DFT results

1. Cd2Cl6Zn (space group P-3m1, no. 164), +3% [11-20] uniaxial strain: r2SCAN+D3(BJ) volume 23.6 Å³ per atom
2. wurtzite cadmium(II) selenide (space group P63mc, no. 186): GGA-PBE volume 29.6 Å³ per atom [lab value: volume = 28.05 Å³/atom (diffraction)]